Computed values

mBJ run on 1T-titanium(IV) selenide finished: band gap calculated with the modified Becke–Johnson potential = 0.00 eV; vs experiment: band gap 0.07 eV (1T, normal state (1x1x1), 300 K, earlier equilibrium experiments)